Simulation summary

Compound & Symmetry & Case & expt. & Method & Remark & Result \\
\hline
alpha-SeO$_2$ & - & - & - & DD-RSH-CAM with spin-orbit coupling & - & theoretical electronic band gap 6.55 eV \\
rutile SnO$_2$ & - & - & density 6.99 g/cm³, cohesive energy 4.7372 eV per atom (tetragonal, 0 K) & r2SCAN & - & mass density 6.89 g/cm^3; ΔE vs. competing phases -510 meV/atom; cohesive energy per atom 4.81 eV per atom \\
Ga2 P4 Sn1 Zn1 & I$\bar{4}$2m, tetragonal & - & - & HSE06 & - & HSE06 minimum same-k energy spacing from the lowest conduction band to the next near the conduction band minimum (up to 5 eV) 0.03 eV \\
Bi4 Li3 Mg1 Sn4 Y4 & P$\bar{4}$m2, tetragonal & - & - & r2SCAN+rVV10 & - & width of the energy window where the principal components of Re ε differ in sign 0.00 eV; metric chroma (C*) 11; L* value 69; a* value 9; CIE 1976 colour parameter b* -6; smallest principal plasma frequency ħω_p 1.54 eV \\
O3 Si1 Zn1 & P2$_1$, monoclinic & - & - & DD-RSH-CAM with spin-orbit coupling & - & theoretical electronic band gap 8.23 eV \\
O4 Ra2 Si1 & C2/m, monoclinic & - & - & HSE06 & - & phonon thermal conductivity in the direction of highest conductivity at 300 K from HSE06 Boltzmann transport calculations 1.57 W m-1 K-1 \\
As1 Bi1 O3 & P2$_1$/c, monoclinic & - & - & HSE06 & - & E$_f$ -1.22 eV per atom \\
Nb2 Si1 Te4 & P2$_1$/c, monoclinic & - & - & rev-vdW-DF2 & - & magnetic moment per atom 0.00 μB/atom \\
Al1 Ge1 Y1 & P6$_3$/mmc, hexagonal & - & Al1 Ge1 Y1 (Cmcm): volume 20.31 Å³/atom (diffraction) & r2SCAN & - & V/N 20.8 A^3/atom \\
Hf1 O13 Pb4 Sn2 Te1 & P2$_1$, monoclinic & - & - & r2SCAN & - & mass density 8.64 g/cm^3; ΔE vs. competing phases -5 meV/atom; cohesive energy per atom 4.84 eV per atom \\
half-Heusler TiCoSb & - & carriers: holes & - & PBEsol, with the gap widened to HSE06's & - & ε$_∞$ (scissor-corrected to the HSE06 gap) 18.3; static permittivity ε$_s$ (HSE06-corrected band gap) 30.1 \\
SiO2 & R-3c & compare: structure & SiO2 (P3221): volume 12.54 Å³/atom (diffraction); SiO2 (alpha quartz, P3121): formation enthalpy -910.7 kJ/mol (single crystal, 298.15 K) & LDA & - & LDA equilibrium volume 11.49 A^3/atom; E$_{form}$ calculated within the LDA -3.098 eV per atom \\
Ni1 O5 Pd4 & P4$_2$/m, tetragonal & temperature: 300 & - & Boltzmann equation in the hybrid HSE06 & without scattering by spins, k-mesh untested & average lattice thermal conductivity at 300 K from the Boltzmann transport equation (HSE06) 58.98 W m-1 K-1; lattice contribution to the thermal conductivity at 300 K, minimized over direction (Boltzmann equation, HSE06 hybrid functional) 56.75 W m-1 K-1; ratio of maximum to minimum directional lattice thermal conductivity at 300 K from the Boltzmann transport equation with HSE06 1.12 \\
Cu2 Hg1 O2 & P4$_1$2$_1$2, tetragonal & - & - & r2SCAN+U & - & mass density 8.64 g/cm^3; ΔE vs. competing phases 128 meV/atom \\
Al2 Ir1 & Fm$\bar{3}$m, cubic & - & - & rev-vdW-DF2 & - & mass density 8.08 g/cm^3; ΔE vs. competing phases 89 meV/atom; total DOS at the Fermi energy 0.41 per eV per atom \\
Ga4 Ge1 Hg2 P8 Si1 & Pm, monoclinic & - & - & HSE06 & - & theoretical smallest valence-to-conduction band separation at the same k-point 1.93 eV; theoretical band-gap energy (incl. SOC) 1.90 eV; mass density 5.08 g/cm^3; ΔE vs. competing phases 10 meV/atom \\